DFT (PBEsol) gives SiGe3O8 [C2] (+1% uniaxial strain along [100]) a calculated lowest direct bandgap of 3.736 eV.
MACE-MPA-0 (machine-learned potential) predicts that BaCd [Pm-3m] has a cell volume per atom of 38.3 Å³/atom.
DFT (PBE) gives PbGa5P4 [R3m] an enthalpy of formation of -0.29 eV atom⁻¹.
DFT (PBEsol) gives alpha-Li3AlH6 (+3% uniaxial strain parallel to [0001]) an a-axis length of 7.888 Å, a cell parameter along the c axis of 9.638 Å, a density ρ of 1.033 g cm⁻³, a ⟨dNN⟩ of 1.793 Å, a minimum first-shell distance around H of 1.745 Å and a longest H–X distance (X = first-shell neighbor) of 2.067 Å. Experiment gives unstrained Li3AlH6 (R-3) a = 8.071, c = 9.513 Å (diffraction) and a density of 1.02 g/cm³.
r2SCAN meta-GGA gives monoclinic Y2SiGeO7 [Cm] (-3% uniaxial strain parallel to [010]) a me* of 0.49 m₀.
DFT (PBE) predicts that SiO2 [P6222] has a cell volume per atom of 14.0 Å³/atom. When it is measured, the volume is 13.23 Å³/atom (diffraction).
DFT (PBEsol) predicts that ferroelectric NaNO2 (+1.6% uniaxial strain parallel to [010]) (remark: without LO-TO splitting) has a maximum zone-center phonon frequency (no LO-TO splitting) of 1336 1/cm. In experiments on unstrained NaNO2 (Imm2), the highest zone-centre phonon is 1327 cm⁻¹ (powder, Raman).
PET-OMat-S (machine-learned potential) predicts that rhombohedral LiZrS2 [R3m] (remark: without LO-TO splitting) has a maximum zone-center phonon frequency (no LO-TO splitting) of 338 1/cm.
DFT (PBE) gives Al2ZnO4 spinel a calculated lowest direct bandgap of 3.840 eV.
DFT-LDA predicts that monoclinic NbW2MoSi8 [P2/m] (ε_biax = +2.25% in the (010) plane) has a longest Mo–X distance (X = first-shell neighbor) of 2.689 Å and an εzz (z normal to the (010) plane) of -1.649 %.
r2SCAN meta-GGA gives L10 NiCu [P4/mmm] (-2.4% biaxial strain in the (001) plane) (remark: without LO-TO splitting) a maximum zone-center phonon frequency (no LO-TO splitting) of 289 1/cm.
DFT-LDA predicts that orthorhombic TlBiMo2O6 [Pmm2] (ε_biax = -3% in the (100) plane) has a calculated Eg of 0.00 eV.
DFT-LDA predicts that InGaTe2 [R3m] has an enthalpy of formation of -0.28 eV atom⁻¹.
DFT-LDA predicts that trigonal Ga2AlAs3 [P3m1] (remark: without LO-TO splitting) has a maximum zone-center phonon frequency (no LO-TO splitting) of 370 1/cm.
PBE0 gives cubic Mg3As2 [Pn-3m] ((001) biaxial strain, ε∥ = +2.4%, ε⊥ = 0) a calculated lowest direct bandgap of 1.933 eV. In the lab, unstrained Mg3As2 (cubic, Ia-3) shows a band gap of 2.6 eV.
PBE+D3 gives trigonal Sn3S5Se [P3m1] (+1% uniaxial strain parallel to [11-20]) a cell volume per atom of 24.0 Å³/atom.
DFT (PBE) predicts that Pb3Sn2S2Se3 [R3m] (-1.5% biaxial strain in the (001) plane) has a cell volume per atom of 27.7 Å³/atom.
SCAN gives cubic LiAg2Ge [Fm-3m] a cell volume per atom of 15.8 Å³/atom. When LiAg2Ge (Fm-3m) is measured, the volume is 15.82 Å³/atom (diffraction).
PBE0@PBE gives tetragonal Sr2ZrSnO6 [P4/mmm] a calculated Eg of 4.71 eV.
MS2 gives hexagonal ordered Si0.5Ge0.5 [P6_3/mmc] (remark: doubtful: it includes the strain energy of another functional's geometry) an energy relative to the Imm2 phase of 431.8 meV per atom.
AM05 predicts that Ni2W3 [Immm] has an electronic density of states near the Fermi level (within about 0.2 eV) of 0.709 states/eV per atom.
MACE-MPA-0 (machine-learned potential) predicts that BaPt5 [P6/mmm] (-1% biaxial strain in the (0001) plane) has a cell volume per atom of 19.7 Å³/atom.
HSE06 hybrid DFT gives rhombohedral BiSbSeTe2 [R3m] ((0001) biaxial strain, ε∥ = +1.5%, ε⊥ = 0) a calculated lowest direct bandgap of 0.207 eV.
DFT (PBEsol) predicts that monoclinic Cd5Zn5S2Te8 [Cm] ((100) biaxial strain, ε∥ = +2%, ε⊥ = 0) has a strain energy per atom of 7.554 meV per atom and an average of the two in-plane principal stresses (tension taken as positive) of 1.995 GPa.
HSE06@PBE predicts that cubic perovskite PbSnO3 (at 4 gigapascals) has a calculated lowest direct bandgap of 4.142 eV. In the lab, PbSnO3 (Fd-3m) at ambient pressure shows a band gap of 2.8 eV (powder, UV-vis diffuse reflectance).
rev-vdW-DF2 gives monoclinic NbSn3S8 [Pm] a mean bond length between the Nb site and its 6 nearest neighbours of 2.495 Å.
PBE+U gives monoclinic Lu2NiSi4O12 [C2/m] an a-axis length of 6.891 Å, a b lattice parameter of 14.41 Å, a cell parameter along the c axis of 4.783 Å and a β (conventional cell) of 101.5 °.
GFN1-xTB (tight binding) predicts that trigonal ordered Sn0.5Si4.5C [P3] (ε_biax = +2% in the (0001) plane) (remark: doubtful) has a me* of 0.54 m₀.
DFT-LDA predicts that Sr2ZrRuO6 [I4/m] has a spin polarization ratio near the Fermi energy of -67.19 % and a maximum local spin moment of 1.006 Bohr magnetons.
BLYP+D3(BJ) predicts that KLaSiS4 [P21/m] has a me* of 1.94 m₀.
DFT (PBEsol) predicts that monoclinic Pb2CGe [Cm] ((100) biaxial strain, ε∥ = -3%, ε⊥ = 0) has a ⟨dNN⟩ of 2.387 Å, a minimum first-shell distance around C of 2.213 Å and a longest C–X distance (X = first-shell neighbor) of 2.305 Å.
DFT-LDA gives rhombohedral MoS2 [R3m] (in the MoSe2 lattice) a mh* (harmonic average over directions) of 0.725 m₀. In experiments on unstrained MoS2 (2H, P63/mmc), the hole mass is 0.8 m_e (in the basal plane, 20 K, ARPES).